First-principles data

BaAg2SnS4 [I222], -3.6% uniaxial strain along [010], other dimensions held / MACE-MPA-0 (machine-learned potential) / ΔE vs. the undeformed cell: 4.582 meV/atom / uniaxial normal stress (compression negative): -1.671 GPa
AgCNS [Cm] / DD-r2SCANH / computed bandgap: 4.7 eV [measured: AgCNS (C2/c): band gap 3.4 eV (powder, nanostructure, diffuse reflectance)]
La$_2$Ru$_4$Si$_3$GeN$_2$ [Amm2] / r2SCAN / DOS within ~0.4 eV of E$_F$: 0.354 states/eV per atom / Γ-point frequency of the computational cell's topmost phonon branch: 938.6 cm-1
Sr$_2$GeSiN$_4$ [I$\bar{4}$] / PET-OMAD-S+D3(BJ) (machine-learned potential) (remark: without LO-TO splitting) / maximum zone-center phonon frequency (no LO-TO splitting): 856 cm-1